Computed values

When orthorhombic SrMgS2 (Pmmn) is calculated with MACE-MPA-0 (machine-learned potential), the E_form is -1.72 eV per atom. We ran GFN1-xTB (tight binding) on monoclinic C3Si7 (Cm) (+1.6% biaxial strain in the (001) plane) and found that its calculated bandgap energy is 0.00 eV. When tetragonal V3W2Al (P4/mmm) is calculated with PET-OMat-S (machine-learned potential), the wavenumber of the lowest-lying optical phonon at the Brillouin zone centre (negative if imaginary) is 97.59 cm⁻¹. When trigonal Co3CuAl2 (P3m1) (at 4.5 GPa) is calculated with GAM, the density of states within about 0.2 eV of the Fermi energy is 0.875 states/eV per atom, the DOS spin polarization near E_F is -62.21 % and the highest spin moment of any atom is 1.671 μ_B. We ran rVV10 on triclinic C16H22Br6F2As2Sn (P-1) and found that its wavenumber of the lowest-lying optical phonon at the Brillouin zone centre (negative if imaginary) is 27.00 cm⁻¹. We ran r²SCAN on orthorhombic HfPd5 (Cmmm) (on the lattice of MoPd5) and found that its density of states within about 0.2 eV of the Fermi energy is 0.361 states/eV per atom. We ran r²SCAN on tetragonal MgIrAgIn (P-42m) and found that its E_form is -0.25 eV per atom. We ran r²SCAN+D3(BJ) on cubic SiBr4 (I-43m) (remark: doubtful: two programs disagree under rev-vdW-DF2) and found that its atomic volume is 38.9 Å^3/atom. Measurements on SiBr4 (P21/c) find a volume of 33.91 Å³/atom (147 K, diffraction).